Calculated properties

| compound | space group | experiment | functional | compression modulus [GPa] |
|---|---|---|---|---|
| HoCuIn | P-62m, #189 | - | DFT-r2SCAN | 86 |
| hessite (silver telluride) | - | bulk modulus = 66.48 GPa (monoclinic beta-Ag2Te, powder, 300 K, high-pressure XRD) | DFT-r2SCAN | 58 |